BaMgC2O6 (space group R-3c), 8 GPa by DFT (PBE) → unit-cell edge length a 4.992 angstrom, c 31.80 angstrom, density 4.088 g/cm³, mean nearest-neighbour distance 1.507 angstrom, shortest O–neighbor distance in the first coordination shell 1.289 angstrom, longest O bond length in the first coordination shell 1.289 angstrom; vs expt.: BaMgC2O6 (R-3c) at ambient pressure: a = 5.021, c = 33.581 Å (single crystal, 293 K, single-crystal X-ray diffraction); BaMgC2O6 (norsethite, R32) at ambient pressure: density 3.838 g/cm³ (298 K, X-ray)
Zr5CuPb3 (space group P63/mcm), -0.5% equibiaxial strain in (0001) by MACE-MPA-0 (machine-learned potential) → cell volume per atom 22.2 A^3/atom
NbN (space group I41md) by PET-OMat-S (machine-learned potential) (remark: without LO-TO splitting) → highest-frequency Γ mode without LO–TO splitting 556 1/cm
Ga4P3As (space group Amm2), at the lattice parameters of Ga4P3Sb by HSE06 hybrid DFT → computed energy band gap 1.49 eV; vs expt.: GaP0.75As0.25 (alloy, F-43m): band gap 2.12 eV (300 K, indirect, single-crystal epitaxial film, optical measurement)
Fe4Ni (space group C2/m) by DFT (PBE) → unit-cell edge length a 8.436 angstrom, cell length b 2.472 angstrom, c 6.259 angstrom, density 8.078 g/cm³, mean nearest-neighbour distance 2.468 angstrom, β angle of the conventional unit cell 117.3 deg
NaFeSn2O6 (space group C2/c), -0.8% biaxial strain in the (001) plane by r2SCAN meta-GGA (remark: not the ground state; doubtful) → orientationally averaged effective hole mass (harmonic average) 2.126 mₑ
LuSnAlC2 (space group P-4m2) by PET-OMAD-S (machine-learned potential) → cell volume per atom 17.0 A^3/atom
Pb2SeTe (space group R-3m), -1% equibiaxial strain in (0001) by GFN1-xTB (tight binding) → cell volume per atom 27.8 A^3/atom
tetragonal BaTiO3 (space group P4mm), -3.6% equibiaxial strain in (001) by rigid-ion Morse (force field) (remark: doubtful: it relaxed to a cell whose proportions differ from the given one's by over 8%) → cell volume per atom 12.5 A^3/atom; vs expt.: unstrained BaTiO3 (P4mm): volume 12.85 Å³/atom (diffraction)
AuAg9In2 (space group Cmmm), 12 GPa by r2SCAN meta-GGA → unit-cell edge length a 5.664 angstrom, cell length b 17.13 angstrom, c 4.071 angstrom, density 11.75 g/cm³, mean nearest-neighbour distance 2.825 angstrom, shortest In–neighbor distance in the first coordination shell 2.831 angstrom
TaNbN2 (space group Pmma), uniaxially strained by -1% along [010] by DFT (PBE) → computed energy band gap 0.00 eV
ReRu9 (space group P-6m2), -1% equibiaxial strain in (0001) by DFT-LDA → unit-cell edge length a 2.652 angstrom, c 21.24 angstrom, density 14.06 g/cm³, mean nearest-neighbour distance 2.614 angstrom, shortest Re–neighbor distance in the first coordination shell 2.640 angstrom, longest Re bond length in the first coordination shell 2.652 angstrom